Simulation summary

1. MgTi3N2 (space group P6_3/mmc): SG4 volume 12.7 Å³/atom
2. MgHf2C (space group R3m): GGA-PBEsol volume 17.9 Å³/atom
3. Lu4Pt4AlGa (space group C2/m): r²SCAN volume 19.7 Å³/atom
4. Bi3SbSe2Te4 (space group R3m), +1.5% uniaxial strain parallel to [1-100]: GFN1-xTB (tight binding) volume 28.7 Å³/atom
5. Zr3TiN2 (space group Amm2): vdW-DF volume 15.7 Å³/atom
6. Au2V3 (space group I4/mmm): vdW-DF3-opt1 volume 14.7 Å³/atom
7. AlOs3 (space group Fm-3m): HSE volume 13.9 Å³/atom
8. ZnAgAu2 (space group P4/mmm), pressurized to 8 GPa: r²SCAN+SOC volume 15.6 Å³/atom
9. AlGa3As2Sb2 (space group R3m), +1% uniaxial strain parallel to [1-100]: GAM volume 28.2 Å³/atom
10. CuCdGaSe3 (space group Cm): PET-MAD-S 1.6 (machine-learned potential) volume 24.0 Å³/atom
11. zinc blende AlSb, under biaxial strain of +2.4% in the (110) plane: LDA volume 29.4 Å³/atom; vs measured: unstrained AlSb (F-43m): volume 28.86 Å³/atom (diffraction)
12. β-Si3N4 (space group P63/m), -2.25% uniaxial strain along [11-20]: GGA-PBEsol volume 10.4 Å³/atom; vs measured: unstrained Si3N4 (P63/m): volume 10.42 Å³/atom (diffraction)
13. Ta2ZnC (space group R3m): r²SCAN volume 14.2 Å³/atom
14. RuLaSi (space group P4/nmm): r²SCAN volume 21.6 Å³/atom; vs measured: volume 20.92 Å³/atom (diffraction)
15. NiSi2P3 (space group Imm2): GGA-PBEsol volume 17.0 Å³/atom
16. Zr2Ta3Sc (space group P-62m): r²SCAN volume 20.5 Å³/atom